OFR2 run on Ta2Nb4CN5 in C2/m finished: density of states within about 0.4 eV of the Fermi level = 0.289 states/eV per atom
HSEsol run on NaBaNb2O6 in P4/mmm, Sr substituting for Ba, 25% Sr finished: density of states within about 0.4 eV of the Fermi level = 0.151 states/eV per atom
mTASK run on Zr3RhCu2Al3 in P31m, V_Al⁰ center, 27-atom cell finished: density of states within about 0.4 eV of the Fermi level = 0.573 states/eV per atom
HSE06 hybrid DFT run on Hf3Fe2Ni in P4/mmm, Ni_Fe⁰ center, 24-atom cell finished: density of states within about 0.4 eV of the Fermi level = 0.504 states/eV per atom
DFT-LDA run on MgLa3Al2 in P4/mmm, Ni_Al center, 1 in 8 finished: density of states within about 0.4 eV of the Fermi level = 0.856 states/eV per atom
r²SCAN+SOC run on MoN in P6_3/mmc finished: density of states within about 0.4 eV of the Fermi level = 0.408 states/eV per atom
HSE06 hybrid DFT run on Ni (remark: doubtful: the cells may be in different spin or electronic states, so their differences needn't come from the stated change) finished: density of states within about 0.4 eV of the Fermi level = 0.661 states/eV per atom, spin polarisation near the Fermi level = -77.05 %, largest spin moment on one atom = 0.961 μB [measured: ordered moment 0.62 μB (for Ni, neutron scattering)]
mBEEF run on Rh3Ga5 in P-1, Pb_Ga center (site 3 of 5), 1 in 20 finished: density of states within about 0.4 eV of the Fermi level = 0.308 states/eV per atom
HSEsol run on Cd6SSe5 in Cmmm (remark: doubtful: the average over energy may be far from the value at the Fermi level itself, and can even change the other way) finished: density of states within about 0.4 eV of the Fermi level = 0.123 states/eV per atom
BEEF-vdW run on Zr2PdNiCu2Ga2 in P-4m2, Al substituting for Ga, 1 in 8 finished: density of states within about 0.4 eV of the Fermi level = 0.423 states/eV per atom
r2SCAN meta-GGA run on Ca2RhPt3Si4 in C222, Ge_Si center (site 3 of 3), 1 in 12 finished: density of states within about 0.4 eV of the Fermi level = 0.365 states/eV per atom
SG4 run on SrFe2P4 in I4/mmm, Se substituting for P, 1 in 16 finished: density of states within about 0.4 eV of the Fermi level = 0.573 states/eV per atom
r2SCAN meta-GGA run on ScPd6Sn2 in P-62m, O_i⁰ center, 27-atom cell finished: density of states within about 0.4 eV of the Fermi level = 0.323 states/eV per atom
HISS run on L21 ScPd2Ga finished: density of states within about 0.4 eV of the Fermi level = 0.371 states/eV per atom
HSE12s run on Ca6ZnGa in I4/mmm finished: density of states within about 0.4 eV of the Fermi level = 0.642 states/eV per atom
DFT (PBEsol) run on FeIr2Zn in P4/mmm, Cd_Zn center, 1 in 8 finished: density of states within about 0.4 eV of the Fermi level = 0.916 states/eV per atom, spin polarisation near the Fermi level = 0.52 %, net spin moment of the cell = 0.231 μB, largest spin moment on one atom = 2.151 μB
r2SCAN meta-GGA run on Ir3Pt in I4/mmm finished: density of states within about 0.4 eV of the Fermi level = 1.059 states/eV per atom
rev-vdW-DF2 run on TiRh5As in P4/mmm, Ir_Rh center (11-fold site), 1 in 20 finished: density of states within about 0.4 eV of the Fermi level = 0.812 states/eV per atom
r²SCAN+SOC run on La2Pt2SbP in P3m1, Sb_P⁰ center, 24-atom cell finished: density of states within about 0.4 eV of the Fermi level = 0.344 states/eV per atom
HSE06 hybrid DFT run on NbRu2Ni in P4/mmm, Ta_Nb center, 1 in 8 finished: density of states within about 0.4 eV of the Fermi level = 0.560 states/eV per atom
r2SCAN meta-GGA run on TiMoC in R3m finished: density of states within about 0.4 eV of the Fermi level = 0.690 states/eV per atom
OFR2 run on Sb3Se2S in P1 finished: density of states within about 0.4 eV of the Fermi level = 0.149 states/eV per atom
rVV10 run on LaGeI in P-3m1, V_Ge⁰ center, 24-atom cell (remark: doubtful) finished: density of states within about 0.4 eV of the Fermi level = 0.388 states/eV per atom
DFT (PBEsol) run on CaAg2Si2 in I4/mmm, O_i⁰ center, 25-atom cell finished: density of states within about 0.4 eV of the Fermi level = 0.305 states/eV per atom
DFT (PBEsol) run on WRu3SiGe in I4/mmm finished: density of states within about 0.4 eV of the Fermi level = 0.463 states/eV per atom, energy of mixing from WRu3Si2 and WRu3Ge2 in the P4/mmm structure = 15.23 meV/atom
HSE06 hybrid DFT run on TiRh2Al in I4/mmm, neutral Ti-on-Al antisite, 32-atom cell finished: density of states within about 0.4 eV of the Fermi level = 0.344 states/eV per atom
r2SCAN meta-GGA run on MgLaCuGa2 in I-4m2 finished: density of states within about 0.4 eV of the Fermi level = 0.464 states/eV per atom
AM05 run on α-SnO in P4/nmm, Ag substituting for Sn, 1 in 16 finished: density of states within about 0.4 eV of the Fermi level = 0.105 states/eV per atom
r2SCAN meta-GGA run on Cu2ZnAl2 in P2/c, Ga_Zn center, 1 in 6 finished: density of states within about 0.4 eV of the Fermi level = 0.211 states/eV per atom
HSE06 hybrid DFT run on Mg2Pd3Sn3 in P6_3/mcm, Pb_Mg center, 1 in 8 finished: density of states within about 0.4 eV of the Fermi level = 0.292 states/eV per atom
r²SCAN+SOC run on Ta2PtGe2 in C2/m finished: density of states within about 0.4 eV of the Fermi level = 0.294 states/eV per atom
HSE06 hybrid DFT run on Hf2Cr3Si in P6_3/mmc, Y_Hf center, 8.33% Y finished: density of states within about 0.4 eV of the Fermi level = 0.664 states/eV per atom